DFT results

1. rhombohedral InGa3O6 (R3), neutral In self-interstitial (In(i)), 40 atoms/cell: DFT (PBEsol) theoretical largest spacing between adjacent energy levels near the Fermi level 1.411 eV, theoretical gap between the highest occupied and lowest unoccupied levels 0.000 eV; vs measured: In0.5Ga1.5O3 (alloy, monoclinic beta-Ga2O3 type (dominant), C2/m): band gap 4.55 eV (film)
2. Sc2InGaO6 (P-3m1): HSE06 hybrid DFT theoretical largest spacing between adjacent energy levels near the Fermi level 3.767 eV, theoretical gap between the highest occupied and lowest unoccupied levels 3.767 eV
3. 2H-MoSe2, with +3% equibiaxial strain applied parallel to (0001): B3LYP theoretical largest spacing between adjacent energy levels near the Fermi level 1.588 eV, theoretical gap between the highest occupied and lowest unoccupied levels 1.588 eV; vs measured: unstrained MoSe2 (2H, P63/mmc): band gap 1.1 eV (indirect)
4. trigonal InAl3N4 (P3m1): PBE0 theoretical largest spacing between adjacent energy levels near the Fermi level 3.225 eV, theoretical gap between the highest occupied and lowest unoccupied levels 3.225 eV
5. cubic CsKTeCl6 (F-43m): HSE06 hybrid DFT theoretical largest spacing between adjacent energy levels near the Fermi level 3.571 eV, theoretical gap between the highest occupied and lowest unoccupied levels 3.571 eV
6. Na3CaYSe4 (P-43m), Pb substituting for Y, 1 in 4: HSE06 hybrid DFT theoretical largest spacing between adjacent energy levels near the Fermi level 2.681 eV, theoretical gap between the highest occupied and lowest unoccupied levels 0.795 eV, net spin magnetization integrated over the cell 1 μB, largest atomic spin magnetic moment 0.124 μB
7. cubic antiperovskite Na3OCl, neutral O vacancy defect (VO), 40 atoms/cell: RPBE+D3 theoretical largest spacing between adjacent energy levels near the Fermi level 1.373 eV, theoretical gap between the highest occupied and lowest unoccupied levels 1.373 eV
8. trigonal MgZnSSe (P3m1), Fe-for-Zn substitution (FeZn) (site 3 of 4), 8.33% Fe substitution: DFT (PBE) theoretical largest spacing between adjacent energy levels near the Fermi level 0.524 eV, theoretical gap between the highest occupied and lowest unoccupied levels 0.000 eV
9. rutile GeO2 (P4_2/mnm), Si-for-Ge substitution (SiGe), 1 of 8 replaced: HSE06@PBE theoretical largest spacing between adjacent energy levels near the Fermi level 3.785 eV, theoretical gap between the highest occupied and lowest unoccupied levels 3.785 eV; vs measured: undoped GeO2 (rutile, P42/mnm): band gap 4.68 eV
10. rhombohedral AgHF2 (R-3m), O-for-F substitution (OF), 1 of 16 replaced: DFT (PBE) theoretical largest spacing between adjacent energy levels near the Fermi level 1.429 eV, theoretical gap between the highest occupied and lowest unoccupied levels 0.000 eV
11. O3-NaScO2 (R-3m), Pb substituting for Sc, 1 in 7: DFT (PBEsol) theoretical largest spacing between adjacent energy levels near the Fermi level 2.084 eV, theoretical gap between the highest occupied and lowest unoccupied levels 0.053 eV
12. cubic Li4Br3Cl (Pm-3m), O-for-Br substitution (OBr), 1 of 12 replaced: DFT (PBE) theoretical largest spacing between adjacent energy levels near the Fermi level 5.109 eV, theoretical gap between the highest occupied and lowest unoccupied levels 0.000 eV
13. Mg2CdHgTe4 (Pm), neutral Mg vacancy (site 2 of 2), 32-atom cell: MS2 (remark: doubtful: the moment doesn't fit the electron count, so bands are partly filled on this k-mesh) theoretical largest spacing between adjacent energy levels near the Fermi level 0.897 eV, theoretical gap between the highest occupied and lowest unoccupied levels 0.000 eV
14. monoclinic HfSn2Se6 (C2/m), neutral Se self-interstitial (Se(i)), 27 atoms/cell: r2SCAN meta-GGA theoretical largest spacing between adjacent energy levels near the Fermi level 0.339 eV, theoretical gap between the highest occupied and lowest unoccupied levels 0.339 eV
15. tetragonal PbSi4Ge5 (I-4), neutral antisite Pb on the Ge sublattice (PbGe) (next to 4 Si), 30 atoms/cell: B3LYP theoretical largest spacing between adjacent energy levels near the Fermi level 1.425 eV, theoretical gap between the highest occupied and lowest unoccupied levels 1.425 eV
16. trigonal GeSi5 (P3m1), neutral H interstitial (H(i)), 24 atoms/cell: B3LYP (remark: doubtful: a missing or small moment may come from starting with too little spin, or none) theoretical largest spacing between adjacent energy levels near the Fermi level 0.839 eV, theoretical gap between the highest occupied and lowest unoccupied levels 0.000 eV, net spin magnetization integrated over the cell 0.000 μB, largest atomic spin magnetic moment 0.000 μB